DFT results

Compound & Space group & System & Theory & Result & lab value \\
\hline
CaCu5-type LaCo$_{5}$ & - & -0.8% (11-20) biaxial strain & GGA-PBEsol & lattice constant a 4.911 Å; lattice constant c 3.893 Å; density 8.769 g/cm³; mean distance to the nearest neighbour 2.477 Å; shortest distance from Co to its first shell of neighbours 2.390 Å; longest distance from Co to its first shell of neighbours 2.491 Å & unstrained LaCo5 (CaCu5 type, P6/mmm): density 7.983 g/cm³ (X-ray density); unstrained LaCo5 (P6/mmm): a = 5.109, c = 3.97 Å (diffraction) \\
Mo1 Se4 Te4 W3 & Pmm2 & +1.5% (010) biaxial strain & PBE+D3(BJ) & lattice constant a 3.445 Å; lattice constant b 13.30 Å; lattice constant c 5.952 Å; density 8.973 g/cm³; mean distance to the nearest neighbour 2.604 Å; shortest distance from Mo to its first shell of neighbours 2.557 Å & - \\